Simulation summary

At the DFT-PBEsol level, Rh3Pd3Zn3InGa2 in Cmm2, #35 (at 4 GPa) shows a DOS near E_F (about ±0.4 eV) of 0.336 states/eV per atom. According to DFT-r2SCAN, Ca2MnN2 in C2/m, #12 (remark: not the ground state; doubtful: the cell isn't fully relaxed) has a DOS near E_F (about ±0.4 eV) of 0.291 states/eV per atom, a spin polarization near the Fermi level of 2.50 % and a maximum spin magnetic moment on a single atom of 2.440 μB. At the vdW-DF-cx level, Nb6RhPt in Pm-3, #200 shows a DOS near E_F (about ±0.4 eV) of 1.009 states/eV per atom and an excess enthalpy over a mechanical mixture of Pm-3n Nb3Pt and Pm-3n Nb3Rh of -2.017 meV/atom. According to optB88-vdW, magnesiocoulsonite (MgV2O4) (biaxial ε_∥ = +2%, (001) plane) (remark: not the ground state) has a DOS near E_F (about ±0.4 eV) of 0.594 states/eV per atom, a spin polarization near the Fermi level of 81.67 % and a maximum spin magnetic moment on a single atom of 1.770 μB. Measurements on MgV2O4 (Fd-3m) find an ordered moment of 0.47 μB (for V, the component along c, at a low temperature, by neutron diffraction, on a single crystal). According to DFT-PBEsol, IrTeS2 in C2/m, #12 has a DOS near E_F (about ±0.4 eV) of 0.300 states/eV per atom and a maximum zone-centre phonon frequency ω_max of the modelled cell of 387.4 cm^-1. According to DFT-PBEsol, TaNb2W3 in P4/mmm, #123 has a DOS near E_F (about ±0.4 eV) of 0.702 states/eV per atom. According to HSEsol, AuIn in P4/nmm has a DOS near E_F (about ±0.4 eV) of 0.262 states/eV per atom. According to HISS, Sc4ZrTiIn6 in I4/mmm, #139 has a DOS near E_F (about ±0.4 eV) of 0.356 states/eV per atom, a spin polarization near the Fermi level of 16.28 % and a maximum spin magnetic moment on a single atom of 1.464 μB. At the DFT-r2SCAN level, Mg2Zn4TeSSe4 in C2/m, #12 shows a DOS near E_F (about ±0.4 eV) of 0.135 states/eV per atom. According to r2SCAN+SOC, Hf3MoW2N6 in R32, #155 has a DOS near E_F (about ±0.4 eV) of 0.394 states/eV per atom. According to HISS, Y3Au3Ag3Al2Ga in Imm2, #44 has a DOS near E_F (about ±0.4 eV) of 0.291 states/eV per atom and an excess enthalpy over a mechanical mixture of F-43m YAuAgAl and F-43m YAuAgGa of -4.336 meV/atom. At the DFT-HSE06 level, Ta2Nb3Bi in Amm2 shows a DOS near E_F (about ±0.4 eV) of 0.537 states/eV per atom, a maximum zone-centre phonon frequency ω_max of the modelled cell of 231.1 cm^-1 and an excess enthalpy over a mechanical mixture of Cmmm Nb5Bi and Cmmm Ta5Bi of 21.62 meV/atom. According to DFT-r2SCAN, Pt3Rh in Pm-3m has a DOS near E_F (about ±0.4 eV) of 1.533 states/eV per atom and a maximum zone-centre phonon frequency ω_max of the modelled cell of 211.9 cm^-1. At the HSEsol level, Zr5NbC2N4 in Amm2, #38 shows a DOS near E_F (about ±0.4 eV) of 0.423 states/eV per atom. According to DFT-PBEsol, paramontroseite VO2 has a DOS near E_F (about ±0.4 eV) of 0.512 states/eV per atom, a spin polarization near the Fermi level of 85.88 % and a maximum spin magnetic moment on a single atom of 0.840 μB. At the HISS level, MnGaSn in I4mm (+0.5% biaxial strain in the (001) plane) shows a DOS near E_F (about ±0.4 eV) of 0.362 states/eV per atom and a maximum spin magnetic moment on a single atom of 4.589 μB. According to r2SCAN+rVV10, TaWNb2S8 in P3m1, #156 has a DOS near E_F (about ±0.4 eV) of 0.505 states/eV per atom. According to BEEF-vdW, WRh3 in P6_3/mmc, #194 has a DOS near E_F (about ±0.4 eV) of 0.766 states/eV per atom. At the DFT-HSE06 level, Ba2SrCu3O6 in C2/m, #12 (biaxial ε_∥ = +2.4%, (100) plane) shows a DOS near E_F (about ±0.4 eV) of 0.153 states/eV per atom, a strain energy E_s of 11.21 meV/atom and a direction-averaged in-plane stress σ_ip (positive for tension) of 4.992 GPa. At the r2SCAN+rVV10 level, VRh in P2/m, #10 shows a DOS near E_F (about ±0.4 eV) of 0.746 states/eV per atom. At the optPBE-vdW level, Ba2Br5 in Ibam shows a DOS near E_F (about ±0.4 eV) of 0.235 states/eV per atom. At the TM level, NbReMo2Se8 in Pmm2, #25 ((010)-plane biaxial strain: +3%, cell clamped out of plane) shows a DOS near E_F (about ±0.4 eV) of 0.426 states/eV per atom. According to DFT (LDA), Si3C in P3m1, #156 (at 3 GPa) has a DOS near E_F (about ±0.4 eV) of 0.195 states/eV per atom. At the DFT-r2SCAN level, Pb7Ge9 in P3m1, #156 shows a DOS near E_F (about ±0.4 eV) of 0.244 states/eV per atom. At the DFT-PBEsol level, Ta2NbAl9 in Fmmm shows a DOS near E_F (about ±0.4 eV) of 0.182 states/eV per atom, a Hill-averaged shear modulus G_H of 110.4 GPa, a polycrystalline Young's modulus (Hill) of 261.2 GPa, a polycrystalline Poisson's ratio ν (Hill average) of 0.183, a longitudinal sound speed in the polycrystalline material of 6.782 km s⁻¹ and a polycrystalline transverse sound velocity of 4.224 km s⁻¹. According to DFT-r2SCAN, LaY3PSbBi2 in Pm, #6 has a DOS near E_F (about ±0.4 eV) of 0.150 states/eV per atom, a maximum zone-centre phonon frequency ω_max of the modelled cell of 221.2 cm^-1 and an excess enthalpy over a mechanical mixture of P2/m La4PSbBi2 and P2/m Y4PSbBi2 of 5.827 meV/atom. According to r2SCAN+SOC, TiSi4TaC6 in P3m1, #156 ((10-10)-plane biaxial strain: +2.4%, cell clamped out of plane) (remark: doubtful: the average over energy may be far from the value at the Fermi level itself, and can even change the other way) has a DOS near E_F (about ±0.4 eV) of 0.174 states/eV per atom. According to LDA (VWN), La2CuAgPt4Zn4 in P2/m has a DOS near E_F (about ±0.4 eV) of 0.445 states/eV per atom. According to AM05, PtAgBi2 in P-3m1, #164 has a DOS near E_F (about ±0.4 eV) of 0.376 states/eV per atom. According to LAK, Ta2Zr3VN6 in P-6m2, #187 has a DOS near E_F (about ±0.4 eV) of 0.419 states/eV per atom. At the TPSS level, Y6InBiO2 in Fm-3m shows a DOS near E_F (about ±0.4 eV) of 0.847 states/eV per atom and an excess enthalpy over a mechanical mixture of Pm-3m Y3InO and Pm-3m Y3BiO of 2.963 meV/atom. According to DFT-HSE06, SrPt4O8 in R-3m, #166 has a DOS near E_F (about ±0.4 eV) of 0.517 states/eV per atom.